osmium diantimonide (OsSb2) (Pnnm) by DFT (LDA) (remark: doubtful: it includes the strain energy of another functional's geometry) → energy of formation 0.0 eV/atom; vs lab value: formation enthalpy -22.2 kJ/mol (powder, high-temperature direct synthesis calorimetry)
Au2CuNiSn2 (Immm), at 8 GPa by PET-OMat-S (machine-learned potential) → volume 17 Å³/atom
NiTa2V (P4/mmm) by DFT-HSE06 → bulk modulus 215 GPa
gamma′-trinickel aluminide by PBEsol+DMFT → largest lasting moment of a d shell in the paramagnet 0.150 μB, largest instantaneous moment of a d shell 0.999 μB, mass enhancement of the quasiparticles 1.655
Fe3Hf2Ru3Si3Zr (Imm2) by DFT-PBEsol → bulk modulus 234 GPa
AlPd5 (C2/m), on the lattice of Pd5Sn by DFT-HSE06 (remark: without LO-TO splitting) → top optical phonon 202 cm-1
Ga3S3Sb (Cm) by DFT-PBEsol → bulk modulus 33 GPa
AuSiY (P-62m) by DFT-r2SCAN → density of states within about 0.2 eV of the Fermi level 0.154 states/eV per atom
barium arsenide (Ba3As2) (P-3m1) by DFT-PBEsol → volume 37 Å³/atom
GeNb4S4Si3 (I-42m) by rVV10 → volume 16 Å³/atom
CdK2Se4Si (I-4) by PET-OMat-S+D3(BJ) (machine-learned potential) → lowest optical phonon at the zone centre (negative if imaginary) 33.21 cm⁻¹
NbPSbW (Imm2), on the lattice of NbWAsP by DFT-r2SCAN → electron-phonon coupling constant λ 0.339, electrons' mean free path at 300 K 8.817 nm
CdHg3Mg2Sc6 (Cmmm), on the lattice of Mg2CdSc6Zn3 by DFT-r2SCAN → density of states within about 0.4 eV of the Fermi level 0.870 states/eV per atom
CuPt3 (P6_3/mmc) by DFT (LDA) → density of states within about 0.2 eV of the Fermi level 0.904 states/eV per atom
dolomite-type B2BaO6Sn, -1.5% biaxial strain in the (0001) plane by DFT-r2SCAN → energy relative to the unstrained cell 3.475 meV/atom, mean in-plane stress, positive in tension -2.846 GPa
ScZn6Zr2 (P6/mmm) by DFT-PBEsol → volume 17 Å³/atom